First-principles data

compound & symmetry & case & measured & theory & result \\
\hline
intermetallic V$_{4}$Pt & R$\bar{3}$m, no. 166 & - & - & MS1 & calculated VBM–CBM gap 0.00 eV \\
intermetallic YAgGa & P6$_{3}$/mmc, no. 194 & - & - & DFT (PBEsol) & average volume per atom 20.4 Å³/atom \\
SrAg2Sn2 & I4/mmm & - & - & DFT-LDA & calculated VBM–CBM gap 0.00 eV \\
Mg$_{5}$OTe$_{4}$ & I$\bar{4}$m2, no. 119 & - & - & r2SCAN+D3(BJ) & average volume per atom 26.6 Å³/atom \\
Sn$_{4}$S$_{7}$Se & R3m, no. 160 & at a pressure of 4.5 GPa & - & DFT-LDA & calculated E$_{g}$ (direct) 0.665 eV \\
calcium hafnium antimonide (CaHfSb) & P4/nmm, no. 129 & - & - & DFT (PBEsol) & Poisson's ratio (Voigt–Reuss–Hill average) 0.263; polycrystalline longitudinal sound velocity 3.982 km s⁻¹; S-wave velocity of the polycrystalline material 2.259 km s⁻¹; elastic Debye temperature θ$_{D}$ 254.4 K \\
HfZrCN & P$\bar{6}$m2, no. 187 & - & - & mBEEF & density of states within about 0.2 eV of the Fermi energy 0.237 states/eV per atom \\
A15 Zr$_{3}$Sn & - & - & volume 22.31 Å³/atom (diffraction) & HSE06 hybrid DFT & average volume per atom 22.3 Å³/atom \\
Zr6CN5 & P-3m1 & on the lattice of Ti6CN5 & - & HSE06 hybrid DFT & calculated VBM–CBM gap 0.00 eV \\
potassium lithium zinc oxide (KLiZnO$_{2}$) & P3m1, no. 156 & - & - & PET-OMAD-S (machine-learned potential) & average volume per atom 12.5 Å³/atom \\
sodium bismuth tin oxide (NaBiSn$_{2}$O$_{6}$) & Imm2, no. 44 & - & - & r2SCAN meta-GGA & theoretical density 7.354 g cm⁻³; ⟨d$_{NN}$⟩ 2.105 Å; lattice constant a 5.680 Å; b 7.858 Å; lattice parameter c 5.720 Å; mean Sn-site bond distance (CN = 6) 2.064 Å \\
Zn$_{2}$Sn$_{2}$P$_{3}$Sb & C2, no. 5 & - & - & r2SCAN meta-GGA & hole eff. mass (directional harmonic avg.) 0.134 m_e \\
Ga3AlP2As2 & R3m & - & - & r2SCAN+SOC & average volume per atom 21.5 Å³/atom \\
SrZnC$_{2}$O$_{6}$ & R$\bar{3}$, no. 148 & +1.5% biaxial strain parallel to (10$\bar{1}$0), zero out-of-plane strain & - & BEEF-vdW & calculated VBM–CBM gap 3.81 eV \\
magnesium yttrium silicide (Mg$_{2}$YSi$_{2}$) & P4/mmm, no. 123 & biaxial ε$_{∥}$ = -1.6%, (001) plane & - & r2SCAN meta-GGA & lattice constant a 4.106 Å; lattice parameter c 5.816 Å; theoretical density 3.280 g cm⁻³; ⟨d$_{NN}$⟩ 2.619 Å; smallest first-neighbour distance of yttrium 3.119 Å; first-shell Y bond distance (max.) 3.119 Å \\
Na2In2SiGe3O12 & P1 & - & - & r2SCAN meta-GGA & softest optical mode frequency at q = 0 (negative if unstable) 87.37 cm-1; direction-averaged optical dielectric constant 3.161; polarization-averaged long-wavelength refractive index 1.778 \\